| formula | space group | system | method | remark | result | observed |
|---|---|---|---|---|---|---|
| BaHgS2 | Pmc21 | - | PBE | - | formation energy -1.2 eV per atom | - |
| cubic H2Lu | - | - | BLYP | - | volume 11 Å³ per atom | volume = 10.62 Å³/atom (diffraction) |
| gamma-Ge3N4 | - | - | r²SCAN+D4 | - | isotropic shear modulus 185 GPa; isotropic Young's modulus 446 GPa; isotropic Poisson's ratio 0.205; elastic constant C11 412 GPa; elastic constant C12 172 GPa; elastic constant C13 172 GPa | shear modulus = 141 GPa (γ, spinel, nanoindentation) |
| Ag2NbP2S8 | Pnma | - | r2SCAN | - | cohesive energy 3.76 eV per atom | - |
| beta-GeS2 | P21/c | on the r2SCAN+rVV10 structure | r²SCAN+rVV10 with independent particles and HSE06's gap, where absorption reaches 1 per μm | - | calculated optical gap 3.72 eV | GeS2 (amorphous): optical gap = 3.07 eV |
| cubic Br6Rb2Sn | - | on the r2SCAN+rVV10 structure | HSE06 | - | calculated band gap 2.2 eV | - |
| cubic CrN | - | - | OFR2 | in the listed cell's axes, as a mean over any domains of the calculated Pmmn structure | elastic constant C11 610 GPa; elastic constant C12 102 GPa; elastic constant C13 102 GPa; elastic constant C33 610 GPa; elastic constant C44 141 GPa; elastic constant C66 141 GPa | CrN (Fm-3m): C11 = 540 GPa (film, X-ray diffraction strain analysis of a polycrystalline coating) |
| HPd | Fm-3m | - | AM05 | - | formation energy -0.1 eV per atom | - |
| Cl3V | R-3 | - | BLYP | it relaxed far from the starting structure | spin moment of V 1.78 μB | - |
| zircon-type ErO4V | - | - | revPBE+D3 | - | elastic constant C33 302 GPa; elastic constant C44 46.2 GPa; elastic constant C66 18.8 GPa | C33 = 313 GPa (Brillouin scattering), C44 = 50.1 GPa (Brillouin scattering), C66 = 17.7 GPa (Brillouin scattering) |
| Co2MnSn | Fm-3m | - | r²SCAN+rVV10 | - | lattice constant a 5.929 Å | a = 6 Å (L21, 298 K) |
| Br2LaS2Sb | P21/c | on the r2SCAN+rVV10 structure | CAM-B3LYP | - | calculated band gap 5.7 eV | - |